Calculated properties

| Formula | Space group | Functional | Heat of formation [eV atom⁻¹] | expt. |
|---|---|---|---|---|
| YMg3Ga2 | Immm | r²SCAN | -0.34 | - |
| famatinite Cu3SbS4 | I-42m | r2SCAN+rVV10 | -0.31 | formation enthalpy = -248 kJ/mol, or -0.321 eV/atom (powder, 298 K, EMF) |
| Nd2GeO5 | P21/c | r²SCAN | -3.07 | - |
| MgAl6O10 | Cm | r²SCAN | -3.25 | - |
| SrBi2O6 | P-31m | r²SCAN | -1.49 | - |
| TlV2Cl8 | C2/m | r²SCAN | -1.42 | - |
| shandite-type Rh3Sn2S2 | - | r2SCAN+rVV10 | -0.57 | - |
| Tb2NCl2 | P-3m1 | r2SCAN+D4 | -2.33 | - |
| NaGa4 | I4/mmm | r²SCAN | -0.18 | - |
| Ag2InF6 | P321 | r²SCAN | -1.93 | - |
| Zr2Se | P63/mmc | r²SCAN | -1.02 | - |
| Lu6WO12 | R-3 | HSE | -3.40 | - |
| Sr2FeTaO6 | P21/c | r²SCAN | -2.95 | - |
| Ag2CdSiSe3S | P1 | r²SCAN | -0.48 | - |
| Co3Al | Fm-3m | r²SCAN | -0.23 | - |
| CsZnP | P63/mmc | r2SCAN+rVV10 | -0.55 | - |
| chalcopyrite AgAlS2 | - | HSE | -0.91 | - |
| Ag2CdSnTe3S | Cm | r2SCAN+rVV10 | -0.26 | - |
| Sr3Ni4Zn4 | I-43m | r²SCAN | -0.20 | - |
| wurtzite-stannite Cu2ZnGeS4 | Pmn21 | r²SCAN | -0.56 | - |
| wurtzite BeTe | P63mc | HSE | -0.49 | - |
| VCo4Zn3 | P4/mmm | r²SCAN | -0.04 | - |
| PbAu3O6 | C2/m | r²SCAN | -0.40 | - |
| BaYCuS3 | Cmcm | r2SCAN+rVV10 | -2.02 | - |